Calculations on elemental rhodium with GGA-PBEsol yield a density of states within about 0.4 eV of the Fermi level of 1.357 states/eV per atom, a shear modulus (Hill average) of 174.5 GPa, a Young's modulus (Hill average) of 437.8 GPa, an elastic constant C11 of 473.1 GPa, an elastic constant C12 of 209.5 GPa and an elastic constant C44 of 210.5 GPa. When Rh (Fm-3m) is measured, the shear modulus is 150 GPa (298 K), the Young's modulus is 386 GPa (fcc), the C11 is 413 GPa (single crystal), the C12 is 194 GPa (single crystal) and the C44 is 184 GPa (single crystal).
With GGA-PBEsol, we obtain for silver tantalate (space group R-3c) a density of 9.347 g/cm³, a mean distance to the nearest neighbour of 2.066 Å, a lattice constant a of 5.477 Å, a lattice constant c of 13.82 Å and a mean distance from the Ag site to its 6 nearest neighbours of 2.590 Å. Experiment gives AgTaO3 (perovskite type) a density of 9.244 g/cm³ (X-ray cell volume).
With GGA-PBEsol, we obtain for Ti2ZrC3 (space group I4/mmm) an elastic constant C33 of 527.7 GPa, an elastic constant C44 of 159.5 GPa, a Poisson's ratio (Hill average) of 0.213, a longitudinal speed of sound in a polycrystal of 9.241 km/s, a transverse speed of sound in a polycrystal of 5.583 km/s and an elastic Debye temperature of 827.4 K.
Calculations on GeSSe (space group P3m1) (-1.5% uniaxial strain along [0001]) with PBE+D3(BJ) yield a calculated band gap of 0.00 eV.
With GGA-PBE, we obtain for Na2BrF (space group P4/mmm) (remark: doubtful: the cell and its end members may not have kept one structure) an energy of mixing from NaF and NaBr in the Fm-3m structure of 192.9 meV/atom.
Calculations on GaAlN2 (space group R-3m) with PET-OMAD-S (machine-learned potential) yield an elastic constant C44 of 128.9 GPa, a Poisson's ratio (Hill average) of 0.239, a longitudinal speed of sound in a polycrystal of 8.923 km/s, a transverse speed of sound in a polycrystal of 5.227 km/s and an elastic Debye temperature of 834.0 K.
Calculations on Li3Sb (space group Fm-3m) (+0.8% uniaxial strain along [110]) with PBEsol+D3 yield a hole mass (harmonic mean over directions) of 0.272 m_e, an energy relative to the unstrained cell of 0.223 meV/atom and a uniaxial stress, positive in tension of 0.560 GPa.
Calculations on elemental rubidium (space group Im-3m) with r²SCAN yield a volume of 94.7 Å³/atom. Experiment gives it a volume of 88.23 Å³/atom (77 K, diffraction).
Calculations on rock salt scandium monosulphide with GGA-PBE yield a density of states within about 0.2 eV of the Fermi level of 0.510 states/eV per atom and a mean Fermi velocity of 7.446 10⁵ m/s.
Calculations on antifluorite sodium monoxide (-3% uniaxial strain along [001]) with LAK yield an electron effective mass of 0.37 m_e.
With WC, we obtain for magnesium silver antimonide (space group F-43m) a calculated band gap of 0.00 eV. Measurements on MgAgSb (I-4c2) find a band gap of 0.16 eV (estimate from experiment).
With GGA-PBEsol, we obtain for LuBi2O4I (space group P4/mmm) (remark: without LO-TO splitting) a highest zone-center phonon of 527 cm-1.
With GGA-PBEsol, we obtain for W2Si3 (space group I4/mmm) a resistivity times mean free path, ρλ (along c) of 12.20 10⁻¹⁶ Ω m².
With CHGNet 0.3.0 (machine-learned potential), we obtain for zinc-blende AlAs (space group F-43m) (-0.75% biaxial strain in the (110) plane) a lowest optical phonon at the zone centre (negative if imaginary) of 157.1 cm⁻¹.
Calculations on hexagonal close-packed rhenium (at 5 GPa) with r²SCAN yield a volume of 14.5 Å³/atom. In experiments on Re (P63/mmc) at ambient pressure, the volume is 14.71 Å³/atom (diffraction).
With MACE-MPA-0 (machine-learned potential), we obtain for TaNb (space group Pm-3m) a formation energy of 0.00 eV/atom.